Computed values

Q: What does PET-OMAD-S (machine-learned potential) give for chalcopyrite GaLiSe2 (remark: without LO-TO splitting)?
A: The highest zone-center phonon is 352 cm⁻¹.

In experiments on Cu2LiGe (Fm-3m), the volume is 12.78 Å³/atom (diffraction).
Task: estimate the DFT (r2SCAN) result for Cu2LiGe in Fm-3m.
Answer: volume 12.5 Å³ per atom